According to r2SCAN, the (110) surface of Na7Sr8Mn8CuH48 (space group Imm2) (remark: may be polar) has a surface energy γ of 0.4 J/m^2.
At the r2SCAN level, SnTi11La24O60 (space group #6) shows a volume per atom of 16 Å^3/atom.
According to r2SCAN, UKO3 (space group #221) has a volume expansion upon Li insertion of 78.1 %, an average Li intercalation voltage of -0.05 V, an average binding energy of interstitial Li of -0.05 eV and an energy of the Li-filled structure relative to competing phases of 169 meV/atom.
According to r2SCAN, HgBeS2 (space group I-42d) has a volume per atom of 19 Å^3/atom.
According to the study of doping limits (r2SCAN, against HSE06's band edges), Y3ONS2 (space group #12) has an n-type doping limit below the CBM of 0.01 eV and a p-type Fermi-level pinning energy above the valence-band maximum of 1.89 eV.
According to r2SCAN, Pd3Te8 (space group R-3) has a volume per atom of 26 Å^3/atom.
At the r2SCAN level, Zr5Y3N8 (space group #166) shows a heat of formation of -2.0 eV/atom.
At the r2SCAN+rVV10 level, Hf3Cd3O (space group Fd-3m) shows a calculated density of 11.92 g/cm³, a formation energy ΔE_cp relative to the most competing phases of 128 meV/atom, a cohesive energy E_c of 4.61 eV/atom and an electronic density of states at the Fermi level N(E_F) of 0.46 per eV per atom.
At the r2SCAN level, AgMg4Ti5O16 (space group P1) shows a volume per atom of 11 Å^3/atom.
According to r2SCAN+rVV10, InY4Se6 (space group #63) has a theoretical band gap E_g of 0.0 eV.
At the r2SCAN+rVV10 level, the (001) surface plane of FeCaC (space group #129) shows a surface energy γ of 0.8 J/m^2.
According to r2SCAN, the (20-1) surface of Mg3Au6Cd (space group P21/m) has a surface energy γ of 0.9 J/m^2.
According to r2SCAN, Al2Ca5Si3O14 (space group #1) has a bulk modulus K of 70 GPa.
At the r2SCAN level, the (221) surface plane of FeNb2B2 (space group #127) shows a surface energy γ of 3.4 J/m^2.
According to HSE06, as a correction to r2SCAN+rVV10, the (001) surface plane of CdCu2SiSeS3 (space group #8) has an ionization energy of the lowest-energy surface (HSE06) of 5.55 eV and a HSE06 electron affinity of 3.41 eV.
At the r2SCAN level, V2Co (space group I4/mmm) shows a max. atomic moment of 1.49 Bohr magnetons, a J_s of 0.46 T, a magnitude of the spin polarisation of the Fermi-level density of states of 58 % and an energy of the lowest non-ferromagnetic order relative to the ferromagnetic state of 37 meV per magnetic atom.
According to r2SCAN+rVV10, α-tetraphosphorus tetrasulfide (space group #15) has a heat of formation of -0.2 eV/atom. Measurements on P4S4 (phase not stated) find a formation enthalpy of -170.5 kJ/mol (298 K).
At the r2SCAN level, a neutral O monovacancy in HfMgK2O4 (space group #10) shows a change in total supercell magnetisation on introducing a vacancy of 0.00 Bohr magnetons.
At the r2SCAN level, Zr8N7 (space group #12) shows a volume per atom of 13 Å^3/atom.
At the r2SCAN level, the (112) surface plane of In4NiNd (space group #63) shows an adsorption energy of intact H2O (r²SCAN) of -0.80 eV.
According to r2SCAN+U, R-phase bismuth ferrite has a bulk modulus K of 112 GPa. Experimentally, it has a bulk modulus of 100 GPa (powder, synchrotron XRD in a diamond anvil cell at room temperature).
At the r2SCAN level, GaMn7N2 (space group #225) shows a bulk modulus K of 126 GPa.
According to r2SCAN, the (110) surface plane of SnHgTl2Te4 (space group #121) has an ionization energy of 4.6 eV.
According to r2SCAN, CoTiP (space group #62) has a heat of formation of -1.1 eV/atom.
At the r2SCAN+rVV10 level, CdRu2Lu3 (space group #123) shows a bulk modulus K of 100 GPa.
At the r2SCAN level, lithium zinc thiophosphate (space group #82) shows a volume per atom of 21 Å^3/atom. When it is measured, the volume is 20.96 Å³/atom (diffraction).
At the r2SCAN level, the (001) surface of SrNdCrO4 (space group I4mm) (remark: may be polar) shows a surface energy γ of 1.2 J/m^2.
At the r2SCAN+U+rVV10 level, rutile titanium dioxide (space group #136) shows a heat of formation of -3.3 eV/atom. Experimentally, it has a formation enthalpy of -943.9 kJ/mol, or -3.261 eV/atom (298 K, CODATA review of thermochemical data).
According to r2SCAN, barium orthogermanate (space group #33) has an electronic contribution to the dielectric constant from r2SCAN of 3.45.
At the r2SCAN+U level, Al16Ni7CaO32 (space group #8) shows a volume per atom of 10 Å^3/atom.
At the PBEsol level, the (001) surface of Tb2Ni2Zn (space group Immm) (no spin) shows a vacuum work function of 2.6 eV.
According to HSE06, In4S3 (space group Pnnm) has a theoretical minimum direct band gap of 1.05 eV and a bandgap calculated with spin–orbit coupling (SOC) of 1.03 eV.